Computed values

crystal & space group & experimental value & method & result \\
\hline
Ra$_{2}$BaI$_{3}$F$_{3}$ & P4/nmm & - & hybrid DFT (HSE06) & calculated direct band gap 5.19 eV \\
γ′-GaSe & R-3m & GaSe (ε, P-6m2): smallest direct gap 2.03 eV (single crystal, 300 K, from excitonic lineshape fit to absorption edge, E perpendicular to c, optical absorption) & hybrid DFT (HSE06) & calculated direct band gap 1.70 eV \\
KZnSb & P6$_{3}$/mmc & - & hybrid DFT (HSE06) & calculated direct band gap 1.42 eV \\
AcCdSnH & P3m1 & - & hybrid DFT (HSE06) & calculated direct band gap 1.18 eV \\
Ba$_{15}$Be$_{4}$O$_{12}$Te$_{7}$ & P$\bar{3}$m1 & - & hybrid DFT (HSE06) & calculated direct band gap 2.79 eV \\
bismuth tantalate & P2/c & BiTaO4 (phase not stated): density 9.149 g/cm³ (from XRD lattice parameters); BiTaO4 (P-1): band gap 3.06 eV (powder, UV-vis diffuse reflectance) & hybrid DFT (HSE06) & calculated direct band gap 3.97 eV; theoretical density 9.44 g/cc \\
NaCaIBr$_{2}$ & Cmcm & - & r2SCAN+rVV10 & calculated direct band gap 4.05 eV \\
ZrTiO4 & I41/amd & ZrTiO4 (alloy, Pbcn): band gap 3.65 eV (diffuse reflectance at room temperature) & hybrid DFT (HSE06) & calculated direct band gap 5.10 eV \\
CsNbS$_{2}$ & P6$_{3}$/mmc & - & hybrid DFT (HSE06) & calculated direct band gap 1.30 eV \\
Ga$_{2}$GeO$_{5}$ & C2/c & - & hybrid DFT (HSE06) & calculated direct band gap 4.52 eV \\
Pb$_{2}$B$_{2}$O$_{5}$ & P$\bar{1}$ & - & hybrid DFT (HSE06) & calculated direct band gap 4.07 eV \\
CuBeF$_{4}$ & P2$_{1}$/c & - & hybrid DFT (HSE06) & calculated direct band gap 5.06 eV \\
K$_{4}$PN$_{3}$ & R3 & - & hybrid DFT (HSE06) & calculated direct band gap 2.13 eV \\
RbCl$_{5}$ & Cm & - & hybrid DFT (HSE06) & calculated direct band gap 3.40 eV \\
Cs$_{2}$TiGe$_{3}$O$_{9}$ & P6$_{3}$/m & - & hybrid DFT (HSE06) & calculated direct band gap 5.07 eV \\
CsLiBr2 & P4/nmm & - & r2SCAN+rVV10 & calculated direct band gap 5.27 eV \\
Ba$_{2}$CaPbF$_{8}$ & P4/mmm & - & hybrid DFT (HSE06) & calculated direct band gap 6.54 eV \\
tin monosulfide & Pnma & smallest direct gap 1.3 eV (orthorhombic) & vdW-DF-cx & calculated direct band gap 0.52 eV \\
CaPbF$_{4}$ & Fd$\bar{3}$m & - & hybrid DFT (HSE06) & calculated direct band gap 5.92 eV; calculated E$_{g}$ (with SOC) 5.53 eV; theoretical density 5.73 g/cc; formation energy ΔE$_{cp}$ relative to the most competing phases 24 meV atom⁻¹ \\
CsCu2I3 & Cmcm & density 5.01 g/cm³ (single crystal) & hybrid DFT (HSE06) & calculated direct band gap 3.47 eV; theoretical density 4.65 g/cc; formation energy ΔE$_{cp}$ relative to the most competing phases -8 meV atom⁻¹ \\
NaLiBr2 & Pmc21 & - & hybrid DFT (HSE06) & calculated direct band gap 5.60 eV \\
orthorhombic LuAP & - & - & hybrid DFT (HSE06) & calculated direct band gap 7.84 eV \\
BaBi$_{2}$S$_{4}$ & Pnma & - & DFT (r2SCAN) & calculated direct band gap 1.92 eV \\
BaYZn3GaO7 & P63mc & - & hybrid DFT (HSE06) & calculated direct band gap 4.06 eV \\